First-principles data

formula & symmetry & system & method & formation energy from the elements [eV per atom] & experimental value \\
\hline
potassium cyanate (KOCN) & P4mm & - & DFT-r2SCAN & -1.07 & - \\
ThNH & P63/mmc & - & HSEsol & -1.29 & - \\
cadmium silicon phosphide chalcopyrite & - & - & DFT-r2SCAN & -0.29 & formation enthalpy = -108.8 kJ/mol \\
LiBiTe2 & I41/amd & - & r2SCAN+rVV10 & -0.56 & - \\
Na3LiRe4O16 & P-1 & - & DFT-HSE06 & -1.81 & - \\
alpha-PbF2 & Pnma & - & DFT-HSE06 & -2.38 & formation enthalpy = -664 kJ/mol, or -2.294 eV/atom (orthorhombic) \\
V2SI2 & P-3m1 & - & r2SCAN+rVV10 & -0.97 & - \\
Cs2CoVCl6 & Pmma & - & DFT-r2SCAN & -1.81 & - \\
CsAg2As & I41/amd & - & HSEsol & -0.19 & - \\
FeTeSe & Pmn21 & - & DFT-r2SCAN & -0.16 & - \\
NaSc(CO3)2 & P-4m2 & - & DFT-r2SCAN & -2.18 & - \\
V6BeAl & Pm-3 & - & DFT-PBE & -0.04 & - \\
BaCuCoO3 & C2/c & - & DFT-r2SCAN & -1.64 & - \\
CsAg2F5 & P-1 & - & DFT-r2SCAN & -1.77 & - \\
rubidium hexafluorohafnate (Rb2HfF6) & Cmcm & - & DFT-r2SCAN & -3.70 & - \\
KLuSe2 & I41/amd & no spin & DFT-r2SCAN & -1.80 & - \\
Cu3Mn5O12 & Im-3 & - & r2SCAN+U & -1.53 & - \\
Mn2NiAuAs2 & P-4m2 & - & DFT-r2SCAN & -0.29 & - \\
Tl2Cu2O3 & C2/m & - & DFT-r2SCAN & -0.67 & - \\
CsKV2Cl6 & P-6m2 & - & r2SCAN+U & -1.91 & - \\
LiCaN & P4/nmm & - & DFT-r2SCAN & -0.70 & LiCaN (Pnma): formation enthalpy = -217 kJ/mol (powder, high-temperature oxide melt drop solution calorimetry) \\
H4P2O2 & P21 & - & r2SCAN+D4 & -0.69 & - \\
Cu2MnSiSe4 & I-42m & - & r2SCAN+rVV10 & -0.50 & - \\
Ba3Ge15Si8 & P42/mmc & - & DFT-r2SCAN & -0.08 & - \\